## orthorhombic LaCN<sub>2</sub>F (space group Cmcm, No. 63)
rev-vdW-DF2 results
E<sub>f</sub>: -1.80 eV per atom

## triclinic Ga<sub>2</sub>CdHg<sub>3</sub>Ag<sub>2</sub>S<sub>8</sub> (space group P1, No. 1)
HSE06 results
E<sub>f</sub>: -0.51 eV per atom

## monoclinic GaIn<sub>2</sub>Ag<sub>3</sub>Se<sub>6</sub> (space group C2, No. 5)
HSE06 results
E<sub>f</sub>: -0.56 eV per atom

## monoclinic GaZnAgS<sub>3</sub> (space group Cm, No. 8)
HSE06 results
E<sub>f</sub>: -0.73 eV per atom

## tetragonal sodium rhenate(VII) (NaReO<sub>4</sub>) (space group I4<sub>1</sub>/a, No. 88)
r²SCAN+rVV10 results
E<sub>f</sub>: -2.00 eV per atom
observed: formation enthalpy -1057 kJ/mol (evaluated thermochemical data)

## orthorhombic tellurium(IV) fluoride (TeF<sub>4</sub>) (space group P2<sub>1</sub>2<sub>1</sub>2<sub>1</sub>, No. 19)
r²SCAN+D4 results
E<sub>f</sub>: -2.25 eV per atom
observed: formation enthalpy -1032.2 kJ/mol, or -2.1396 eV/atom (298 K)

## orthorhombic CuNiSc (space group Cmcm, No. 63)
r²SCAN results
E<sub>f</sub>: -0.35 eV per atom

## cubic SnPtSe (space group P2<sub>1</sub>3, No. 198)
vdW-DF3-opt2 results
E<sub>f</sub>: -0.57 eV per atom

## orthorhombic ThCe<sub>2</sub>CaN<sub>4</sub> (space group Cmmm, No. 65)
r²SCAN results
E<sub>f</sub>: -1.63 eV per atom

## rhombohedral ordered Bi<sub>2</sub>Te<sub>2.5</sub>S<sub>0.5</sub> (space group R-3m, No. 166)
rev-vdW-DF2 results
E<sub>f</sub>: -0.26 eV per atom

## pyrochlore Ru<sub>2</sub>Lu<sub>2</sub>O<sub>7</sub>
r²SCAN results
E<sub>f</sub>: -2.42 eV per atom

## tetragonal In<sub>2</sub>MgPm (space group P4/mmm, No. 123)
r²SCAN+rVV10 results
E<sub>f</sub>: -0.55 eV per atom

## InAl2As3 (space group Cc)
r²SCANh results
E<sub>f</sub>: -0.57 eV per atom

## rhombohedral ordered Hf<sub>0.375</sub>Zr<sub>0.625</sub>N (space group R-3m, No. 166)
r²SCAN results
E<sub>f</sub>: -1.92 eV per atom

## tetragonal Ta<sub>2</sub>La<sub>3</sub>N<sub>6</sub> (space group I4/mmm, No. 139)
r²SCAN results
E<sub>f</sub>: -1.64 eV per atom

## delta-tantalum(III) nitride (space group Fm-3m, No. 225)
r²SCAN results
E<sub>f</sub>: -0.96 eV per atom
observed: TaN (hexagonal): formation enthalpy -251 kJ/mol (298 K)

## monoclinic In<sub>4</sub>Mg<sub>7</sub>Pr<sub>3</sub> (space group C2/m, No. 12)
r²SCAN+rVV10 results
E<sub>f</sub>: -0.38 eV per atom

## orthorhombic TaHfC (space group Pnma, No. 62)
r²SCAN results
E<sub>f</sub>: -0.68 eV per atom

## monoclinic barium tellurite (BaTeO<sub>3</sub>) (space group P2<sub>1</sub>/m, No. 11)
HSE06 results
E<sub>f</sub>: -1.95 eV per atom

## Li2MnGeO4 (space group Pmn21)
r²SCAN+U results
E<sub>f</sub>: -2.18 eV per atom

## B1 tantalum(IV) carbide
r²SCAN results
E<sub>f</sub>: -0.68 eV per atom
observed: formation enthalpy -34 kcal/mol, or -0.737 eV/atom (298 K)

## orthorhombic PdTh<sub>6</sub>C<sub>4</sub> (space group Cmcm, No. 63)
r²SCAN results
E<sub>f</sub>: -0.48 eV per atom

## MoTe2 (space group Pmn21), no spin
r²SCAN results
E<sub>f</sub>: -0.30 eV per atom
observed: MoTe2 (P21/m): formation enthalpy -84 kJ/mol (powder, 298.15 K, quoted from O'Hare and Hope)

## orthorhombic IrPrSb (space group Pnma, No. 62)
r²SCAN results
E<sub>f</sub>: -0.96 eV per atom